Calculated properties

Within revTPSS, L21 Mn$_{2}$VAl is found to have a heat of formation of -0.34 eV/atom.

Pb3Bi(PO4)3 [Cc] was studied in HSE, where its heat of formation equals -1.97 eV/atom.

Within GGA-PBEsol, β-iron monoboride [Pnma] is found to have a heat of formation of -0.44 eV/atom. Measurements on it find a formation enthalpy of -71.2 kJ/mol (powder, 298 K).

YNiSb [F-43m] was studied in r²SCAN, where its heat of formation equals -0.99 eV/atom.

tetragonal barium molybdate was studied in HSE06+D3, where its heat of formation equals -2.58 eV/atom. As measured, BaMoO4 (I41/a) has a formation enthalpy of -373.8 kcal/mol (298 K).

Pd3Si [Pnma] was studied in DFT-LDA, where its heat of formation equals -0.65 eV/atom. In the lab, it shows a formation enthalpy of -252.3 kJ/mol, or -0.65373 eV/atom.

Within r2SCAN+D4, D019 lanthanum trialuminide is found to have a heat of formation of -0.47 eV/atom. In the lab, it shows a formation enthalpy of -176 kJ/mol (powder, direct calorimetry).

Ba2EuSbO6 [Fm-3m] was studied in r²SCAN, where its heat of formation equals -2.74 eV/atom.

NbF5 [C2/m] was studied in B3LYP (remark: it relaxed far from the starting structure), where its heat of formation equals -3.37 eV/atom. Experiment gives it a formation enthalpy of -1814 kJ/mol (at 298 K, by fluorine combustion calorimetry).

Within PBE+D3, C14 LaOs$_{2}$ is found to have a heat of formation of -0.04 eV/atom.

Within DFT-LDA, inverse spinel iron orthotitanate [Imma] is found to have a heat of formation of -2.04 eV/atom. When Fe2TiO4 (spinel, Fd-3m) is measured, the formation enthalpy is -1501.2 kJ/mol (298 K).

K$_{3}$Ta$_{2}$AsS$_{11}$ [Cc] was studied in DFT-LDA, where its heat of formation equals -0.89 eV/atom.

Within BEEF-vdW, RbCuZrS$_{3}$ [Cmcm] is found to have a heat of formation of -1.30 eV/atom.

β-triniobium octabromide was studied in r2SCAN0, where its heat of formation equals -1.23 eV/atom.

NaAl11O17 [P63/mmc] was studied in r²SCAN, where its heat of formation equals -3.23 eV/atom.

Within r2SCANh, TaMn2 [P63/mmc] is found to have a heat of formation of 0.06 eV/atom. Experimentally, TaMn2 (P63/mmc) has a formation enthalpy of -43.51 kJ/mol (C14 Laves, MgZn2-type, high-temperature direct synthesis calorimetry).